formula	symmetry	observed	functional	result
F₇V₂	P2/c	-	r2SCAN+D4	computed minimum direct band gap 0.79 eV
CH₂I₂	Fmm2	-	r2SCAN+D4	computed minimum direct band gap 3.19 eV
InBS3	R-3c	-	DFT-HSE06	computed minimum direct band gap 1.53 eV
Sr3Ga2As4	C2/c	-	DFT-HSE06	computed minimum direct band gap 1.47 eV
AgFPbSe	P4/nmm	-	DFT-HSE06	computed minimum direct band gap 2.43 eV
F₈Pb₂Th	P4/mmm	-	DFT-HSE06	computed minimum direct band gap 6.12 eV; ρ_calc 6.10 g/cm³; decomposition energy ΔE_d (compound minus competing phases) 181 meV per atom
BaHfN₂	I-42d	BaHfN2 (P4/nmm): smallest direct gap = 2.18 eV (298 K, diffuse reflectance)	DFT-PBE	computed minimum direct band gap 2.10 eV
Be₂FP	R-3m	-	DFT-HSE06	computed minimum direct band gap 3.65 eV
Au₂F₈Pb	P422	-	DFT-HSE06	computed minimum direct band gap 3.92 eV; ρ_calc 4.37 g/cm³; decomposition energy ΔE_d (compound minus competing phases) 26 meV per atom
Si2O3(OH)2·3H2O	P1	-	r2SCAN+rVV10	computed minimum direct band gap 6.15 eV
CaMnNiO₅	P-1	-	r2SCAN+U	computed minimum direct band gap 1.70 eV
BiCs₂F₆Ga	C2/m	-	DFT-HSE06	computed minimum direct band gap 1.30 eV
HSSi	R3	-	DFT-HSE06	computed minimum direct band gap 3.28 eV
CaClNSr	P2₁/m	-	DFT-HSE06	computed minimum direct band gap 3.15 eV
orthorhombic Ge₂Sr	-	-	DFT-HSE06	computed minimum direct band gap 0.97 eV
S₂Si	P3₁21	-	DFT-HSE06	computed minimum direct band gap 3.47 eV
IO₄Ta₂Te	Cm	-	DFT-HSE06	computed minimum direct band gap 1.36 eV
AuClSr	P4/nmm	-	r2SCAN+rVV10	computed minimum direct band gap 2.35 eV
Cs2AgAuF6	I4/mmm	-	DFT-HSE06	computed minimum direct band gap 1.24 eV
Cs₂Hf₄O₉	P2₁/m	-	r2SCANh	computed minimum direct band gap 5.38 eV; computed E_g (with SOC) 5.30 eV; ρ_calc 6.97 g/cm³; decomposition energy ΔE_d (compound minus competing phases) 19 meV per atom
CaCs₂S₅Sc₂	R3m	-	DFT-HSE06	computed minimum direct band gap 2.08 eV
Br₆CuLiSn	R3	-	HSEsol	computed minimum direct band gap 1.80 eV; ρ_calc 4.66 g/cm³; decomposition energy ΔE_d (compound minus competing phases) 65 meV per atom
O₄Tl₄Zr	C2/m	-	DFT-HSE06	computed minimum direct band gap 2.07 eV
monoclinic La₂MnNiO₆	-	-	DFT-r2SCAN	computed minimum direct band gap 2.16 eV